Simulation summary

H$_{4}$CdZnO$_{4}$ [P2/m] / rev-vdW-DF2 / harmonic mean of the directional hole effective masses: 1.237 m0
(11$\bar{2}$0) ScInAlN$_{3}$ surface [P3m1], 7.8 Å film / PBE / E$_{vac}$ − E$_{VBM}$: 3.84 eV
FeB-type TiSi [Pnma], Hf substituting for Ti, 1 in 16 / PBE / unit-cell parameter a: 6.565 Å / cell length b: 3.653 Å / cell length c: 5.027 Å / mean dopant-site bond length (CN = 7): 2.686 Å / ΔV$_{atom}$/V$_{atom}$: 1.065 %
SnGeS$_{2}$ [Pmc2$_{1}$] / LDA / electron band mass: 0.31 m0
(110) D03-ordered Fe$_{3}$Co surface, 4.0 Å film / r²SCAN+rVV10 / DOS within ~0.2 eV of E$_{F}$: 0.773 states/eV per atom / spin polarisation near the Fermi level: -60.28 % / maximum atom-resolved spin moment: 2.936 μB
Al$_{3}$GaN$_{4}$ [P$\bar{4}$3m] / PBEsol / theoretical E$_{g}$: 3.32 eV; vs lab value: Al0.75Ga0.25N (alloy, wurtzite, P63mc): band gap = 5.25 eV (film, 300 K, deep-UV photoluminescence)
Fe$_{5}$Co$_{2}$Ni$_{3}$ [P2/m] / PBEsol / unit-cell parameter a: 4.306 Å / cell length b: 2.462 Å / cell length c: 10.24 Å / conventional unit cell angle β: 98.28 degrees
HfTiN [Cmmm], neutral Ti-on-Hf antisite defect (TiHf), 24-atom cell, from the pure elements / r²SCAN+rVV10 (remark: doubtful: it includes the strain energy of another functional's geometry) / defect formation energy: 0.23 eV
Zr2OsCu [P4/mmm], (110) surface, 9.2 Å film / PBE / average nearest-neighbor distance ⟨d$_{NN}$⟩: 2.740 Å / film thickness t from the outermost nuclear positions: 7.103 Å / shortest nearest-neighbor distance: 2.683 Å
Zr3NbC4 [R-3m], neutral C interstitial, 32-atom cell / PBEsol / DOS within ~0.4 eV of E$_{F}$: 0.261 states/eV per atom
rock-salt TiN [Fm-3m], (001) surface, 14.9 Å film / LDA (VWN) / DOS within ~0.2 eV of E$_{F}$: 0.472 states/eV per atom
Au2Ge2Te5 [P-3m1], (11-20) surface, 6.3 Å film / PBE / E$_{vac}$ − E$_{F}$: 4.63 eV
strontiofluorite (SrF$_{2}$), neutral Sr vacancy (VSr), 24-atom cell, F-rich / LDA (remark: doubtful: it includes the strain energy of another functional's geometry) / defect formation energy: 2.17 eV
AlGaAs$_{2}$ [Cm], Ge atom occupying a Ga lattice site (GeGa) (site 1 of 3), 11.1% Ge / PBEsol / unit-cell parameter a: 14.90 Å / cell length b: 4.034 Å / cell length c: 9.583 Å / mean dopant-site bond length (CN = 4): 2.495 Å / ΔV$_{atom}$/V$_{atom}$: 0.634 %
GePb2 [I-4m2] / PBE / unit-cell parameter a: 4.651 Å / cell length c: 20.44 Å
(10$\bar{1}$0) wurtzite AlAs surface, 10.4 Å film / rSCAN / E$_{vac}$ − E$_{VBM}$: 5.64 eV; vs lab value: AlAs (F-43m): ionisation energy = 6 eV
Al2PSb [P-4m2], neutral Sb vacancy, 32-atom cell, from the pure elements / rSCAN (remark: doubtful: it includes the strain energy of another functional's geometry) / defect formation energy: 3.17 eV
SnGeSi$_{10}$ [Cm] / PET-OMAD-S (machine-learned potential) / polycrystalline shear modulus in the Voigt-Reuss-Hill approximation: 44.08 GPa / Young's modulus (Voigt–Reuss–Hill average): 111.8 GPa / highest Γ-point phonon frequency of the simulation cell: 495.6 cm^-1 / excess enthalpy over a mechanical mixture of Imm2 GeSi$_{5}$ and Imm2 SnSi$_{5}$: 4.534 meV/atom / Voigt-Reuss-Hill Poisson ratio ν$_{VRH}$: 0.268 / Vickers hardness (empirical model): 6.657 GPa
(111) antifluorite Li$_{2}$Se surface, 17.4 Å film / HSE06@PBE / theoretical minimum direct band gap: 4.016 eV
PbMgSSe [R3m], (11-20) surface, 8.0 Å film / optB88-vdW / E$_{vac}$ − E$_{VBM}$: 5.29 eV
Mo3S4Se2 [Cm], sheet, 1 layer / PBE+D3(BJ) / average nearest-neighbor distance ⟨d$_{NN}$⟩: 2.429 Å / vertical distance between the top and bottom atoms: 3.305 Å / unit-cell parameter a: 3.196 Å / cell length b: 16.59 Å
pyrochlore La$_{2}$Ti$_{2}$O$_{7}$ [Fd$\bar{3}$m], Nb atom occupying a Ti lattice site (NbTi), 1 in 8 / HSE03 / theoretical largest eigenvalue gap in the neighborhood of the Fermi level: 3.502 eV / theoretical energy separation between the highest filled and lowest empty states: 0.543 eV / total magnetic moment per cell: 1 μB / maximum atom-resolved spin moment: 0.623 μB; vs lab value: undoped La2Ti2O7 (P21): optical gap = 4.0 eV
(010) B27 FeB surface, 7.4 Å film / PBE / DOS within ~0.2 eV of E$_{F}$: 0.917 states/eV per atom / spin polarisation near the Fermi level: -51.95 % / maximum atom-resolved spin moment: 1.598 μB
(100) rutile-type WO$_{2}$ surface, 5.0 Å film / BLYP / DOS within ~0.2 eV of E$_{F}$: 0.520 states/eV per atom